La4S5O in Cm; DFT (PBE); ΔHf -2.38 eV/atom
Nb3TaN4 in Pm-3m; MACE-MPA-0 (machine-learned potential); average volume per atom 11.0 A^3/atom
Ta2NbWRu4 intermetallic in P4mm; r2SCAN meta-GGA; average volume per atom 15.6 A^3/atom
Sn4S2SeTe in Pm; rev-vdW-DF2; crystallographic density Dx 5.647 g/cm^3; mean nearest-neighbor separation 2.743 angstrom; cell parameter a 4.564 angstrom; length of lattice vector b 4.167 angstrom; c-axis length 11.53 angstrom; conventional unit cell angle β 90.22 degrees
manganese tin titanium oxide (Mn2SnTiO6) in R3; PBE+U (remark: doubtful); hole conductivity effective mass (directional harmonic mean) 2.572 m₀
zirconium niobium nitride (Zr2Nb3N5) in R-3m; DFT (PBEsol); DOS within ~0.2 eV of EF 0.420 states/eV per atom
Ga2Al2N3P in Pm; DFT (PBEsol); compression modulus 152 GPa
Ga2Al3P3As2 in R3m, +1.5% biaxial (0001) strain at constant perpendicular cell length; DFT (PBE); mean nearest-neighbor separation 2.425 angstrom; smallest first-neighbour distance of gallium 2.402 angstrom; distance from gallium to the furthest atom in its first coordination sphere 2.500 angstrom
ordered Ge0.5Si0.5O2 in P21/c, +0.5% strain applied along the [100] axis; DFT (PBE); calculated bandgap 2.77 eV
IrAl2 in I4/mmm; MACE-MPA-0 (machine-learned potential); ΔHf -0.71 eV/atom
BN in Fm-3m; MS2; calculated bandgap 1.50 eV [experiment: BN (phase not stated): band gap = 5.9 eV (298 K)]
W3MoSe6Te2 in P3m1, -1.5% biaxial strain in the (0001) plane; MACE-MPA-0+D3(BJ) (machine-learned potential); average volume per atom 21.1 A^3/atom
potassium iodide (KI) in Fm-3m; DFT (PBE); compression modulus 11 GPa [experiment: bulk modulus = 11.7 GPa (rocksalt, 293 K)]
α-Sn in Fd-3m; PET-OMAD-S (machine-learned potential); shear modulus (VRH average) 18.39 GPa; E_VRH 48.10 GPa; C11 57.69 GPa; C12 33.80 GPa; C44 24.55 GPa; VRH Poisson's ratio 0.308 [experiment: C11 = 69 GPa (inelastic neutron scattering), C12 = 29.3 GPa (inelastic neutron scattering), C44 = 36.2 GPa (semiconducting form); Sn (I41/amd): Young's modulus = 44.3 GPa (tensile), Poisson's ratio = 0.36; Sn (tetragonal, I41/amd): shear modulus = 20.4 GPa (polycrystal)]
ordered Sn1.5Si0.5C in P3m1; rev-vdW-DF2; crystallographic density Dx 5.928 g/cm^3; mean nearest-neighbor separation 2.184 angstrom; cell parameter a 3.310 angstrom; c-axis length 12.05 angstrom; Sn-site bond distance averaged over the first neighbor shell 2.246 angstrom
ordered Ga0.5Al1.5O3 in R3, +4.5% strain applied along the [0001] axis; PET-OMAD-S (machine-learned potential); total energy per atom referenced to zero strain 19.56 meV per atom; uniaxial tensile stress (negative in compression) 15.88 GPa
vanadium selenide (V2Se5) in Cmmm; DFT (PBE); magnetization M 0.13 μ_B/atom
rock-salt GeS; r2SCAN meta-GGA; shear modulus (VRH average) 52.85 GPa; E_VRH 125.9 GPa; C11 185.6 GPa; C12 9.17 GPa; C44 37.00 GPa; VRH Poisson's ratio 0.191
ordered Al0.25Ga0.75N in P3m1; PBE0@PBE; calculated bandgap 4.34 eV [experiment: Al0.25Ga0.75N (alloy, amorphous): optical gap = 4.1 eV (film, from transmission cutoff near 300 nm, UV-visible transmission)]
scandium titanium carbide (ScTi3C4) in Cmmm; GFN1-xTB (tight binding); shear modulus (VRH average) 110.9 GPa; E_VRH 284.3 GPa
ordered InP0.8Sb0.2 in R3m, biaxially strained by -1% in the (11-20) plane; PET-OMat-S (machine-learned potential); average volume per atom 27.9 A^3/atom
ordered Hf0.25Ti0.75O2 in P-4m2, biaxially strained by -0.5% in the (100) plane; SevenNet-0+D3(BJ) (machine-learned potential); total energy per atom referenced to zero strain 0.548 meV per atom; mean biaxial stress (tension positive) -1.459 GPa
tin hafnium sulfide (SnHfS4) in Cmmm; PET-OMAD-S (machine-learned potential); average volume per atom 22.4 A^3/atom
ordered PbGe0.5Si2.5 in Cm; PET-MAD-S 1.6 (machine-learned potential); shear modulus (VRH average) 34.07 GPa; E_VRH 87.17 GPa
Sr3Ni2Sn4O14 in C2; PBE+U; magnetization M 0.09 μ_B/atom
hexagonal InGaO3 in P63/mmc, +2% biaxial strain in the (0001) plane; DFT (PBEsol); effective mass of electrons 0.18 m₀
scandium aluminum oxide (ScAl3O6) in R3, +2.4% strain applied along the [0001] axis; rigid-ion Morse (force field); total energy per atom referenced to zero strain 5.609 meV per atom; uniaxial tensile stress (negative in compression) 8.216 GPa
ScGeSe2I in I-4m2; r2SCAN meta-GGA; ΔHf -0.90 eV/atom
AgAlSSe in Cc, biaxially strained by -1.5% in the (010) plane; PBEsol+D3(BJ); hole conductivity effective mass (directional harmonic mean) 0.501 m₀
NdZnSbO in P4/nmm, biaxially strained by -1.5% in the (001) plane; DFT-LDA; average volume per atom 18.9 A^3/atom
scandium indium nitride (Sc2InN3) in Immm; DFT (PBE) (remark: without LO-TO splitting); highest optical phonon frequency at Γ 532 cm-1
orthorhombic LaYO3 in Pnma, started as Pnma; MACE-MPA-0 (machine-learned potential); ΔHf -3.63 eV/atom